Computed values

At the r2SCAN level, orthorhombic BiIn2O3F3 (Pca2_1) shows a computed E_g (direct) of 2.54 eV. At the HSE06 level, triclinic CuVMoTeO8 (P-1) shows a computed E_g (direct) of 1.94 eV. At the r2SCAN level, RaBaWO5 (Pnma) shows a G of 45 GPa and a Young's modulus (Y) of 116 GPa. At the r2SCAN level, orthorhombic CuSi (Immm) shows a magnetic moment per atom of 0.0 μB/atom. According to HSE06, tetragonal BaB2S (P4/mmm) has a computed band-gap energy of 0.9 eV. At the r2SCANh level, Sr3Ca2As3 (P63/mcm) shows a computed E_g (direct) of 0.62 eV, a mass per unit volume of 4.01 g cm⁻³ and an energy relative to competing phases of 34 meV/atom. According to r2SCAN, hexagonal PdPt3Pb4 (P-62m) has a magnetic moment per atom of 0.0 μB/atom. At the r2SCAN+rVV10 level, CdIn2Se3S (R-3m) shows a mass per unit volume of 5.70 g cm⁻³, an energy relative to competing phases of 8 meV/atom and an E_coh of 3.28 eV per atom. At the r2SCAN+rVV10 level, zircon scandium vanadate shows a magnetic moment per atom of 0.0 μB/atom. At the r2SCAN level, chalcopyrite ZnSiSb2 shows a cell volume per atom of 27 Å³/atom. According to r2SCAN, the (111) surface of Pt2Tl3Sn (Pn-3m) (slab: large) has a ΔE_C* (r2SCAN) of 4.05 eV, a ΔE_ads(CH3) at the r²SCAN level of 0.63 eV and a r²SCAN adsorption energy difference ΔE_C − ΔE_CH3 of 3.42 eV. According to r2SCAN, a (001)-oriented surface of tetragonal Li2Mg5Ti3O5N3F2 (P4/mmm) (remark: on the MgO side of (001), next to Mg) has a r2SCAN activation energy for H2 dissociation from the gas phase of 2.14 eV, a r2SCAN saddle-point energy for H2 dissociation of 2.14 eV and an adsorption energy ΔE_ads of H2 dissociated into neighboring fragments, calculated with r2SCAN of 1.91 eV. According to r2SCAN+rVV10, As2O5 (P41212) has a cell volume per atom of 12 Å³/atom. Measurements on As2O5 (P212121) find a volume of 12.07 Å³/atom (diffraction). At the r2SCAN level, tetragonal GeS2 (germanium disulfide) (I-42d) shows a high-frequency dielectric constant ε_∞ (r2SCAN) of 1.80. According to r2SCAN+rVV10, Sc4Ta2N7 (I4/mmm) has a heat of formation of -1.8 eV per atom. At the r2SCAN level, a (101)-oriented surface of L10 CoPt (P4/mmm) (slab: large) shows a ΔE_O* (r2SCAN) of 0.11 eV.